Within DFT-LDA, fluorite-type TiH2 (under uniaxial strain of +1.2% in the [111] direction) is found to have a volume of 6.8 Å³ per atom. As measured, unstrained TiH2 (Fm-3m) has a volume of 7.25 Å³/atom (diffraction).
Within DFT (PBEsol), the silver oxide AgO [I41/a, #88] ((100)-plane biaxial strain: +3%) is found to have a lattice constant c of 9.510 Å, a density of 7.668 g/cm³, a mean distance to the nearest neighbour of 2.043 Å, a shortest distance from O to its first shell of neighbours of 2.023 Å, a longest distance from O to its first shell of neighbours of 2.091 Å and a strain normal to the (100) plane of -3.942 %. In the lab, unstrained AgO (I41/a) shows a = 6.833, c = 9.122 Å (diffraction). In the lab, unstrained AgO (P21/c) shows a density of 7.483 g/cm³ (298 K).
Within PET-OMAD-S (machine-learned potential), CdSnSiGeO7 [P1, #1] (under uniaxial strain of -2.4% in the [010] direction) is found to have an energy relative to the unstrained cell of 2.643 meV/atom and a uniaxial stress, positive in tension of -2.792 GPa.
TiNbO4 [P21/c] was studied in revTPSS, where its largest spin moment on one atom equals 0.440 μB.
the gallium aluminum nitride Ga3AlN4 [Pm, #6] was studied in DFT (PBEsol), where its longitudinal speed of sound in a polycrystal equals 7.883 km/s, its transverse speed of sound in a polycrystal equals 4.487 km/s and its elastic Debye temperature equals 664.7 K.
the hafnium titanium selenide Hf2TiSe6 [R-3, #148] (under uniaxial strain of +2.4% in the [11-20] direction) was studied in DFT-LDA, where its calculated band gap equals 0.00 eV.
B2 AgZn was studied in DFT-LDA, where its volume equals 14.6 Å³ per atom. Measurements on it find a volume of 15.72 Å³/atom (diffraction).
MoAs2 [C2/m] (+3.6% shear strain between [001] and [010]) was studied in r2SCAN meta-GGA, where its mean distance to the nearest neighbour equals 2.537 Å, its shortest distance from As to its first shell of neighbours equals 2.438 Å and its longest distance from As to its first shell of neighbours equals 2.963 Å.
the indium gallium aluminum oxide In2GaAlO6 [R3, #146] ((0001)-plane biaxial strain: +2.4%) was studied in DFT (PBE), where its lattice constant a equals 5.385 Å, its lattice constant c equals 13.55 Å, its density equals 6.182 g/cm³, its mean distance to the nearest neighbour equals 1.999 Å, its shortest distance from Ga to its first shell of neighbours equals 1.989 Å and its longest distance from Ga to its first shell of neighbours equals 2.167 Å.
Within DFT (PBE), Co3NiSi8 [C2/m] (+2% uniaxial strain along [100]) is found to have a volume of 13.0 Å³ per atom.
Within PET-MAD-S 1.6 (machine-learned potential), the zirconium nitride ZrN [P63/mmc, #194] ((11-20)-plane biaxial strain: -0.5%) is found to have a volume of 11.9 Å³ per atom. Experimentally, unstrained ZrN (Fm-3m) has a volume of 11.99 Å³/atom (diffraction).
Within DFT (PBE), the strontium bismuth tantalum oxide Sr2BiTaO6 [P4/mmm, #123] is found to have a lattice constant a of 4.277 Å, a lattice constant c of 8.563 Å, a density of 7.011 g/cm³, a mean distance to the nearest neighbour of 2.248 Å, a shortest distance from Bi to its first shell of neighbours of 2.138 Å and a longest distance from Bi to its first shell of neighbours of 2.351 Å.
the aluminum gallium oxide AlGa3O6 [Cm, #8] ((010)-plane biaxial strain: -1%) was studied in PBE0@PBE, where its calculated smallest direct gap equals 5.329 eV. Experiment gives Al0.5Ga1.5O3 (alloy, monoclinic beta, C2/m) a band gap of 5.15 eV (film, XPS energy loss onset).
Within TPSS, SnSi2 [P-3m1] is found to have a calculated band gap of 0.00 eV.
Within DFT (PBE), the Pr-Ni-In-Sn compound PrNiIn3Sn [Cmcm, #63] is found to have a volume of 23.4 Å³ per atom.
Within PBE+D3(BJ), CuPt-ordered GaAlAs2 [R3m, #160] is found to have a calculated band gap of 0.84 eV.
the tin titanium nitride SnTiN2 [R-3m, #166] (under 15 GPa pressure) was studied in DFT (PBEsol), where its lattice constant a equals 3.008 Å, its lattice constant c equals 17.07 Å, its density equals 7.245 g/cm³, its mean distance to the nearest neighbour equals 2.160 Å, its shortest distance from Sn to its first shell of neighbours equals 2.454 Å and its longest distance from Sn to its first shell of neighbours equals 2.454 Å.
Within DFT (PBE), the Ru-In compound RuIn3 [P42/mnm, #136] (under uniaxial strain of +3% in the [001] direction) is found to have a volume of 23.2 Å³ per atom.
the scandium indium aluminum oxide ScInAl2O6 [R3, #146] was studied in WC, where its hole mass (harmonic mean over directions) equals 2.140 m_e.
Within PET-OMAD-S (machine-learned potential), InBN2 [Cm, #8] (remark: doubtful: it includes the strain energy of another functional's geometry) is found to have an energy of formation of -0.14 eV per atom.
CdHgSeTe [R3m, #160] (under 3 GPa pressure) was studied in RPBE, where its volume equals 32.1 Å³ per atom.
Within PBE0, the indium gallium arsenide InGa2As3 [P3m1, #156] ((10-10)-plane biaxial strain: +1.6%) (remark: doubtful: the step to a band edge, which was taken from another method's bands, may not hold here) is found to have a calculated band gap of 0.92 eV.
Within PET-OMat-S (machine-learned potential), Mg2ZrHfS6 [R3] is found to have a lowest optical phonon at the zone centre (negative if imaginary) of 75.01 cm⁻¹.
Within DFT (PBEsol), the Nb-Ru compound NbRu [P4/mmm, #123] is found to have a bulk modulus of 255 GPa.
wurtzite InN [P63mc, #186] (under uniaxial strain of +1.5% in the [1-100] direction) was studied in r2SCAN meta-GGA, where its energy relative to the unstrained cell equals 1.651 meV/atom and its uniaxial stress, positive in tension equals 2.398 GPa.
Within PBE+U, Gd2Co2Ni7Sn [Cmmm] is found to have an energy of formation of -0.28 eV per atom.
Within DFT (PBEsol), InGa3PAs3 [Pm, #6] is found to have an energy of formation of -0.28 eV per atom.
Within rVV10, the scandium vanadium bromide ScVBr6 [P-31m, #162] (+2% [1-100] uniaxial strain, lateral dimensions fixed) is found to have a net moment of 0.25 μB per atom.
the yttrium scandium nitride YSc2N3 [P-3m1, #164] (under uniaxial strain of +1% in the [0001] direction) was studied in PET-OMat-S+D3(BJ) (machine-learned potential), where its lowest optical phonon at the zone centre (negative if imaginary) equals 148.3 cm⁻¹.
zinc-blende BeSe [F-43m, #216] (under uniaxial strain of -1% in the [110] direction) was studied in HSE06@PBE, where its calculated smallest direct gap equals 5.420 eV. As measured, unstrained BeSe (zincblende, F-43m) has a smallest direct gap of 5.5 eV (direct gap at zone centre).
Ge3N4 [I-43d, #220] was studied in DFT (PBE), where its volume equals 11.6 Å³ per atom.
Within DFT (PBEsol), the hafnium zirconium vanadium silicide HfZrV2Si4 [Pmmm, #47] (at the lattice parameters of HfZrTi2Si4) is found to have a mean distance to the nearest neighbour of 2.603 Å and a mean distance from the V site to its 12 nearest neighbours of 2.750 Å.